compound, symmetry, system, functional, volume per atom [Å³/atom], experiment
rhombohedral AgAuNiRhMg4, R3m, 1 + 1 superlattice, r2SCAN meta-GGA, 15.9, -
cubic Ag2YLa, Fm-3m, -, PET-OMat-S (machine-learned potential), 26.3, -
tetragonal Zn2YLaAs2O2, P4mm, 1 + 1 superlattice, SevenNet-l3i5 (machine-learned potential), 18.6, -
orthorhombic In3AgSbAsSe2, Pmm2, 3 + 3 superlattice, DFT (PBEsol), 29.3, -
monoclinic PbThS3, P2_1/m, -, DFT (PBEsol), 24.8, -
orthorhombic SnCdSe, Cmme, -, DFT (PBEsol), 25.1, -
zinc-blende CdSe, F-43m, -, r2SCAN meta-GGA, 28.7, CdSe (P63mc): volume = 28.05 Å³/atom (diffraction)
cubic Al2Zr6BC, Fm-3m, 1 + 1 superlattice, r2SCAN meta-GGA, 19.0, -
Si2SnGe, P-4m2, 3 + 3 superlattice, DFT (PBEsol), 24.0, -
orthorhombic WMoGe4, Cmmm, 1 + 1 superlattice, DFT-LDA, 14.6, -
PtCoO2, R-3m, -, vdW-DF3-opt2, 10.3, -
Fe3AlGe2, P4/mmm, -, r2SCAN meta-GGA, 11.5, -
tetragonal Pd2Pt2SiGe, P4mm, 1 + 1 superlattice, PET-OMat-S (machine-learned potential), 15.8, -
LaRuAl3, Pm-3m, -, DFT (PBEsol), 20.6, -
orthorhombic Er2B3C2, Cmmm, -, r2SCAN meta-GGA, 11.7, -
trigonal Mg2SrBaP2H2, P3m1, 1 + 1 superlattice, DFT (PBEsol), 19.2, -